Within SOGGA, face-centered cubic Pt (biaxial ε∥ = -0.5%, (110) plane) is found to have a DOS within ~0.2 eV of EF of 1.721 states/eV per atom, a Fermi-surface average of vF of 4.469 10⁵ m/s, a Drude plasma energy ħω_p averaged over directions of 9.033 eV, a product of resistivity and electron mean free path, averaged over directions of 3.424 10⁻¹⁶ Ω m², an energy difference ΔE with respect to the unstrained lattice of 0.745 meV atom⁻¹ and an average in-plane stress (σxx + σyy)/2 (tensile > 0) of -1.689 GPa. In experiments on unstrained Pt (Fm-3m), the plasma energy is 5.15 eV (Drude fit by eye to infrared optical constants). Within DFT-HSE06, CsYCdI6 in P312 is found to have a calculated energy gap of 3.5 eV. Ti₃Nb₂HfN₆ in P312, no. 149 was studied in MACE-MPA-0 (machine-learned potential), where its volume per atom equals 11 Å^3/atom. Within PET-MAD-S 1.6 (machine-learned potential), Zn₄S₂SeTe in I4̄, no. 82 is found to have a GH of 30.10 GPa, a VRH-averaged elastic modulus E of 77.84 GPa, a C11 of 87.83 GPa, a C12 of 49.68 GPa, a C13 of 50.09 GPa and a C33 of 88.25 GPa.